formula	space group	case	theory	remark	result	experimental value
zinc-blende cadmium oxide	-	-	r²SCAN	-	strongest Raman line 339 cm-1	-
monoclinic Ag2CdSnSe2S2	C2	-	r²SCAN+rVV10 and r²SCAN	-	elastic constant (C44) 19.3 GPa; elastic constant (C55) 11.5 GPa; elastic constant (C66) 17.8 GPa; elastic constant (C15) -2.6 GPa; elastic constant (C25) 0.3 GPa; elastic constant (C35) 5.5 GPa	-
D024 TiNi3	-	p-type carriers	r²SCAN + SOC	The undoped crystal's own electrons and holes change the coefficient by 10 μV/K or more up to 10²¹ per cm³ at 300 K, up to 10²¹ at 600 K and up to 10²¹ at 900 K, and the second set's often at heavier doping and lower temperature too. Those values, of which some even have their sign reversed, hang on the overlap, and on giving electrons and holes the same relaxation time. HSE06 gives these bands no gap	Seebeck coefficient at 600 K (doping 1e+18 per cm³) 2 μV/K; Seebeck coefficient at 600 K (doping 1e+19 per cm³) 2 μV/K; Seebeck coefficient at 600 K (doping 1e+20 per cm³) 3 μV/K; Seebeck coefficient at 600 K (doping 1e+21 per cm³) 11 μV/K	-
Cd2GeSiP4	I-4	holes	r²SCAN + SOC	-	highest power factor over relaxation time (with a coefficient of at least 100 microvolt per K, 300 K) 15 ×10¹⁰ W/(m K² s)	-
ZnBe2Se3	Cc	-	r²SCAN	-	elastic constant (C46) -12.5 GPa	-
cubic HfAuAl	F-43m	-	r²SCAN	signs depend on the cell's orientation	piezoelectric stress coefficient (e14) 0.68 C/m²	-
orthorhombic K2AuP	Cmcm	p-type carriers	HSE06 + SOC	-	Seebeck coefficient at 600 K (doping 1e+18 per cm³) 738 μV/K; Seebeck coefficient at 600 K (doping 1e+19 per cm³) 540 μV/K; Seebeck coefficient at 600 K (doping 1e+20 per cm³) 343 μV/K; Seebeck coefficient at 600 K (doping 1e+21 per cm³) 154 μV/K	-
triclinic Na2Cu2Si4O11	P-1	-	r²SCAN	-	rms displacement along one axis at 298 K (Na) 0.130 Å; rms displacement along one axis at 298 K (Cu) 0.084 Å; rms displacement along one axis at 298 K (Si) 0.078 Å; rms displacement along one axis at 298 K (O) 0.106 Å	-
monoclinic calcium metavanadate (CaV2O6)	C2/c	-	r²SCAN	-	highest mode slope 5.3 cm-1/GPa; highest mode Gruneisen parameter 0.20; least Gruneisen parameter of modes from 50 cm-1 -3.3; bulk modulus 37 GPa	CaV2O6 (C2/m): bulk modulus = 49.1 GPa (powder, high-pressure synchrotron X-ray diffraction)
orthorhombic HfNiSi	Pnma	-	r²SCAN	-	rms displacement along one axis at 0 K (Hf) 0.028 Å; rms displacement along one axis at 0 K (Ni) 0.040 Å; rms displacement along one axis at 0 K (Si) 0.044 Å	-
tetragonal Na5NiO2S	P4/mmm	-	r²SCAN	-	calculated band gap 1.0 eV	-
AuAlS2	R-3m	holes	r²SCAN + SOC	-	highest power factor over relaxation time (300 K) 29 ×10¹⁰ W/(m K² s); highest power factor over relaxation time (600 K) 93 ×10¹⁰ W/(m K² s); highest power factor over relaxation time (900 K) 140 ×10¹⁰ W/(m K² s)	-